First-principles data

Crystal & Symmetry & System & Method & Remark & Result & experiment \\
\hline
tetragonal Ga$_3$AsSb$_2$ & No. 119 & constrained to the In$_3$AsSb$_2$ lattice & GGA-PBEsol & - & lowest zone-center optical phonon frequency (negative if imaginary) 57.32 cm-1 & - \\
monoclinic Ti$_3$ZrSi$_4$ & No. 6 & (001)-plane biaxial strain: +0.75% & DFT-LDA & - & DOS near E$_F$ (about ±0.2 eV) 0.307 states/eV per atom & - \\
tetragonal CrN & No. 139 & - & GGA-PBE & - & DOS near E$_F$ (about ±0.4 eV) 0.498 states/eV per atom; largest atomic spin magnetic moment 2.381 Bohr magnetons & CrN (orthorhombic antiferromagnetic, Pnma): ordered moment = 2.36 μB (for Cr, neutron diffraction) \\
monoclinic ScGa$_5$N$_6$ & No. 8 & - & PET-MAD-S 1.6 (machine-learned potential) & without LO-TO splitting & highest Γ-point phonon frequency 736 cm-1 & - \\
NaBiOTe & P4/nmm & - & SevenNet-l3i5 (machine-learned potential) & without LO-TO splitting & highest Γ-point phonon frequency 398 cm-1 & - \\
orthorhombic TiAl$_2$BaO$_6$ & No. 44 & - & GGA-PBE & - & calculated minimum vertical band gap 2.083 eV & - \\
Mo4MnFeB4 & P4/m & - & SevenNet-0 (machine-learned potential) & - & Voigt–Reuss–Hill shear modulus 82.90 GPa; modulus of elasticity (Hill average) 227.5 GPa; stiffness matrix element C11 390.9 GPa; stiffness matrix element C12 249.8 GPa; stiffness matrix element C13 255.7 GPa; stiffness matrix element C33 361.4 GPa & - \\
rutile-type ZrO$_2$ & - & (001)-plane biaxial strain: +1% & GGA-PBEsol & without LO-TO splitting & highest Γ-point phonon frequency 752 cm-1 & unstrained ZrO2 (monoclinic, P21/c): highest zone-centre phonon = 757 cm⁻¹ (highest Raman-active mode, Raman spectroscopy) \\
trigonal Pt$_2$VSe$_6$ & No. 164 & constrained to the VSn$_2$Se$_6$ lattice & rev-vdW-DF2 & - & magnetic moment per atom 0.14 μB per atom & - \\
monoclinic GaInSb$_2$ & No. 9 & - & PET-MAD-S 1.6+D3(BJ) (machine-learned potential) & - & E$_f$ -0.18 eV/atom & - \\
cubic Ni$_2$Co & No. 225 & - & optB88-vdW & - & average v$_F$ 1.347 10⁵ m/s; electron spin polarization in an energy window around E$_F$ -79.29 %; largest atomic spin magnetic moment 1.706 Bohr magnetons & - \\
HfSeTe & - & 2D sheet & HSE & doubtful: this k-mesh is coarse for a metal & E$_{vac}$ − E$_{VBM}$ 5.11 eV & - \\
orthorhombic TaTiGe$_2$ & No. 25 & - & r²SCAN & - & DOS near E$_F$ (about ±0.2 eV) 0.422 states/eV per atom; average v$_F$ 6.443 10⁵ m/s & - \\
tetragonal NbInBa$_2$O$_6$ & No. 123 & (001)-plane biaxial strain: +1% & SevenNet-l3i5 (machine-learned potential) & - & E$_{strained}$ − E$_{unstrained}$ 2.573 meV atom⁻¹; average of the two in-plane principal stresses (tension taken as positive) 2.699 GPa & - \\
orthorhombic InS & No. 58 & [100]–[001] shear strain: +4.5% & GGA-PBEsol & - & E$_{strained}$ − E$_{unstrained}$ 2.975 meV atom⁻¹; σ$_{shear}$ 0.913 GPa & - \\
monoclinic Ni$_7$PtGe$_2$Si$_6$ & No. 6 & (010)-plane biaxial strain: -1.2% & RPBE & - & DOS near E$_F$ (about ±0.4 eV) 0.281 states/eV per atom & - \\
orthorhombic NbRuO$_4$ & No. 65 & - & MACE-MPA-0 (machine-learned potential) & without LO-TO splitting & highest Γ-point phonon frequency 609 cm-1 & - \\
trigonal Al$_3$AsSb$_2$ & No. 156 & - & revTPSS & - & cell volume per atom 27.3 A^3/atom & - \\
cubic double perovskite WZnSr$_2$O$_6$ & - & at 2 GPa & GGA-PBEsol & - & calculated E$_g$ 2.91 eV & - \\
rock-salt NaF & Fm-3m & - & GGA-PBEsol & - & cell volume per atom 12.4 A^3/atom & volume = 12.44 Å³/atom (303 K, diffraction) \\
rhombohedral GaScY$_2$N$_4$ & No. 166 & - & revPBE & - & calculated E$_g$ 0.68 eV & - \\
monoclinic Si$_3$Ge$_3$P$_8$ & No. 6 & - & GGA-PBE & - & average distance from the P site to its 3 nearest neighbors 2.315 angstrom & - \\
cubic AlInO$_3$ & No. 221 & - & MS2 & - & DOS near E$_F$ (about ±0.2 eV) 0.202 states/eV per atom & - \\
cubic perovskite SrNbO3 & Pm-3m & - & GGA-PBEsol & doubtful & DOS near E$_F$ (about ±0.2 eV) 0.236 states/eV per atom & - \\
trigonal Ga$_4$Te$_3$Se & No. 156 & - & PBE+D3(BJ) & without LO-TO splitting & highest Γ-point phonon frequency 291 cm-1 & - \\
trigonal TiTlCsF$_6$ & No. 156 & -2% [11$\bar{2}$0] uniaxial strain & PET-OMat-S (machine-learned potential) & - & cell volume per atom 19.9 A^3/atom & - \\
rhombohedral Al$_2$NP & No. 160 & -0.75% [0001] uniaxial strain & PET-OMat-S+D3(BJ) (machine-learned potential) & - & lowest zone-center optical phonon frequency (negative if imaginary) 154.6 cm-1 & - \\
orthorhombic SnSi$_2$Ge$_3$ & No. 21 & under biaxial strain of +2% in the (001) plane, other dimensions fixed & HSE06@PBE & - & calculated minimum vertical band gap 0.698 eV & - \\
rhombohedral Al$_3$Fe$_3$Te$_4$O$_4$ & No. 160 & - & PET-OMat-S (machine-learned potential) & - & lowest zone-center optical phonon frequency (negative if imaginary) 19.80 cm-1 & - \\
marcasite-type FeSe$_2$ & - & +3% uniaxial deformation along [001], cell otherwise fixed & DFT-LDA & doubtful; without LO-TO splitting & highest Γ-point phonon frequency 318 cm-1 & - \\
tetragonal BiCaS$_2$F & No. 129 & constrained to the SrBiS$_2$F lattice & r2SCAN+D4 & doubtful: the k-points may have missed a band edge, or a crossing of bands & calculated E$_g$ 1.09 eV & - \\
cubic CoS$_2$ & No. 205 & - & PW91 & - & magnetic moment per atom 0.30 μB per atom & saturation moment per atom = 0.28 μB (bulk, printed per Co atom) \\